| Formula | Space group | System | Theory | Remark | Result | measured |
|---|---|---|---|---|---|---|
| monoclinic CrPO4F | C2/c | nitrogen substituting for oxygen (site 1 of 2), 1 of 16 replaced | HSE06 | doubtful | calculated widest gap near the Fermi level 1.524 eV | - |
| triclinic Lu4Zr3O12 | P-1 | - | PBE0 | - | calculated widest gap near the Fermi level 6.647 eV; calculated gap between filled and empty levels 6.647 eV | - |
| tetragonal CuPS3 | P42/mnm | platinum substituting for copper, x_Pt = 12.5% | HSE06 | doubtful: the run may have ended in a false, metastable or unconverged electronic or spin state | calculated widest gap near the Fermi level 1.302 eV; calculated gap between filled and empty levels 0.000 eV | undoped CuPS3 (P42/mnm): band gap = 2.2 eV (298 K, UV-vis diffuse reflectance) |
| In5GaP5As | Pmm2 | - | r²SCAN+rVV10 | - | calculated widest gap near the Fermi level 0.872 eV; calculated gap between filled and empty levels 0.872 eV | - |